First-principles data

As measured, unstrained Te (P3221) has a highest zone-centre phonon of 141 cm⁻¹ (Raman at room temperature). We ran PET-MAD-S 1.6+D3(BJ) (machine-learned potential) on trigonal Te [P3121] (-1.5% biaxial strain in the (11-20) plane) (remark: without LO-TO splitting) and found that its highest optical phonon frequency at Γ is 137 cm-1.